Computed values

tetragonal WGeTi in I4mm, no. 107; DFT (PBEsol); V/N 15.2 Å^3/atom
fluorite-type PtIn2; DFT (PBEsol); V/N 21.6 Å^3/atom [experiment: volume = 21.37 Å³/atom (diffraction)]